Simulation summary

TiPdSi (space group F-43m) | DFT-PBE | theoretical band gap E<sub>g</sub>: 0.81 eV
monoclinic TaSb<sub>2</sub>(001) (space group C2/m, #12), 21.4 Å thick film | SevenNet-0 (machine-learned potential) | γ<sub>surf</sub>: 1.33 J/m2
WMoO6 (space group Pmc21), sheet, 2 layers | DFT-PBEsol (remark: doubtful) | conduction band minimum below the vacuum level: 8.38 eV
CuInSSe (space group P3m1) | PET-MAD-S 1.6 (machine-learned potential) | G<sub>VRH</sub>: 18.87 GPa | VRH-averaged elastic modulus E: 51.41 GPa | stiffness matrix element C11: 91.50 GPa | stiffness matrix element C12: 51.99 GPa | stiffness matrix element C13: 39.32 GPa | stiffness matrix element C33: 116.7 GPa
MnP-type NiSi (space group Pnma) | revPBE | density of states N(E) averaged over approximately E<sub>F</sub> ± 0.2 eV: 0.260 states/eV per atom
β-LiPb (space group Pm-3m), (110) surface, 14.9 Å film | MACE-MPA-0 (machine-learned potential) | γ<sub>surf</sub>: 0.40 J/m2
SnTaSe<sub>4</sub>, 2D slab | DFT-r2SCAN | E<sub>vac</sub> − E<sub>F</sub>: 5.34 eV
cubic CoMnBe<sub>2</sub>(110) (space group Fm-3m, #225), 7.4 Å thick film | optB88-vdW (remark: doubtful: it includes the strain energy of another functional's geometry) | γ<sub>surf</sub>: 2.65 J/m2
GeBi2SeTe3 (space group R3m), sheet, 2 layers | LAK (remark: doubtful: so small a gap may close between the k-points) | theoretical band gap E<sub>g</sub>: 0.07 eV
TeSe (space group P4/mmm), (001) surface, 9.4 Å film | DFT-PBE | density of states N(E) averaged over approximately E<sub>F</sub> ± 0.2 eV: 0.541 states/eV per atom
rhombohedral SrSi<sub>2</sub>(11-20) (space group R-3m, #166), 7.8 Å thick film | DFT-PBE | E<sub>vac</sub> − E<sub>F</sub>: 2.99 eV
CsCl-type CsI(110), 6.4 Å thick film | DFT-PBEsol | γ<sub>surf</sub>: 0.13 J/m2
tetragonal ordered Mg<sub>0.5</sub>Zn<sub>0.5</sub>O (space group P4/mmm, #123), indium-for-magnesium substitution (In<sub>Mg</sub>), 1 of 8 replaced | DFT-PBEsol | unit-cell parameter a: 3.041 Å | c lattice constant: 4.301 Å | average of the 6 shortest interatomic distances from the doping site: 2.202 Å | ΔV/V (per-atom volumes): 4.011 %
BN (space group P-6m2), sheet, 3 layers | revPBE | theoretical lowest direct band-gap energy E<sub>dir</sub>: 4.573 eV; vs experiment: BN (hexagonal (layered), P63/mmc): smallest direct gap 6.42 eV (film, 300 K, photocurrent excitation spectroscopy)
rhombohedral ordered Cd<sub>0.5</sub>Zn<sub>0.5</sub>Se(11-20) (space group R3m, #160), 4.1 Å thick film | HSE06@PBE | E<sub>vac</sub> − E<sub>VBM</sub>: 6.34 eV
hexagonal GaInO<sub>3</sub>(10-10), 5.8 Å thick film | DFT-PBEsol | γ<sub>surf</sub>: 0.90 J/m2
trigonal ordered W<sub>0.5</sub>Mo<sub>0.5</sub>S<sub>0.75</sub>Se<sub>1.25</sub> (space group P3m1, #156), scandium-for-tungsten substitution (Sc<sub>W</sub>) (next to 6 Se), 1 of 6 replaced | revPBE (remark: doubtful: it includes the strain energy of another functional's geometry) | substitution energy: -0.61 eV
trigonal SnZrSe<sub>3</sub>Te (space group P3m1, #156), antimony-for-tin substitution (Sb<sub>Sn</sub>), 1 of 4 replaced | rev-vdW-DF2 | density of states N(E) averaged over approximately E<sub>F</sub> ± 0.4 eV: 0.246 states/eV per atom
monoclinic Ga<sub>3</sub>AlIn<sub>2</sub>As<sub>6</sub> (space group C2, #5) | PET-MAD-S 1.6 (machine-learned potential) | E<sub>f</sub>: -0.43 eV atom⁻¹
trigonal Mg<sub>4</sub>PbCaS<sub>6</sub>O<sub>24</sub> (space group P-3, #147) | DFT-PBE (remark: doubtful) | m<sub>h</sub>* (harmonic average over directions): 7.374 m0
A-type La<sub>2</sub>O<sub>3</sub> | DFT-r2SCAN | unit-cell parameter a: 3.931 Å | c lattice constant: 6.120 Å | density ρ: 6.606 g/cm^3 | average nearest-neighbor distance: 2.435 Å | shortest interatomic contact: 2.363 Å; vs experiment: a = 3.93, c = 6.12 Å (powder X-ray diffraction), density 6500 kg/m³
tetragonal AlCuAg<sub>2</sub> (space group I-4m2, #119) | DFT-PBEsol | lowest zone-center optical phonon frequency (negative if imaginary): 110.0 cm-1
body-centered tetragonal ZnO(100), 5.5 Å thick film | DFT-PBEsol | E<sub>vac</sub> − E<sub>VBM</sub>: 5.45 eV; vs experiment: ZnO (P63mc): ionisation energy 7.82 eV (photothreshold)
monoclinic SnGeSb<sub>2</sub>Se<sub>2</sub>Te<sub>3</sub>(010) (space group Cm, #8), 11.8 Å thick film | rSCAN | theoretical lowest direct band-gap energy E<sub>dir</sub>: 0.685 eV
triclinic AlGa<sub>3</sub>In<sub>2</sub>Sb<sub>6</sub> (space group P1, #1), neutral indium vacancy (V<sub>In</sub>) (site 2 of 2), 24 atoms per supercell | DFT (LDA) | theoretical electronic gap between occupied and empty levels: 0.000 eV
Mg4AgAu3 (space group Im-3m) | DFT (LDA) | volume per atom: 16.7 Å^3/atom
rhombohedral Ti<sub>2</sub>Te<sub>2</sub>P (space group R-3m, #166), 2D slab, layer number N = 1 | PBE+D3(BJ) | cleavage energy: 0.64 J/m2
NbFeSb (space group F-43m), neutral Fe vacancy, 24-atom cell | DFT-r2SCAN | net spin magnetic moment per cell: 2.001 μ_B | maximum site-projected spin moment: 0.453 μ_B
trigonal ordered MoS<sub>0.5</sub>SeTe<sub>0.5</sub> (space group P3m1, #156), phosphorus-for-tellurium substitution (P<sub>Te</sub>), 1 of 4 replaced | PBE+D3(BJ) | substitution energy: 0.21 eV
trigonal ZnCuO<sub>2</sub> (space group P3m1, #156), neutral zinc vacancy (V<sub>Zn</sub>), 36 atoms per supercell | DFT-PBEsol | density of states N(E) averaged over approximately E<sub>F</sub> ± 0.4 eV: 0.795 states/eV per atom
monoclinic Al<sub>2</sub>In<sub>2</sub>BAs<sub>5</sub>(010) (space group Cm, #8), 7.9 Å thick film | HSE06@PBE | E<sub>vac</sub> − E<sub>VBM</sub>: 5.50 eV
trigonal Sn<sub>2</sub>Ca<sub>9</sub>GeO<sub>3</sub> (space group P-3m1, #164) | SevenNet-l3i5 (machine-learned potential) | bulk modulus B: 58 GPa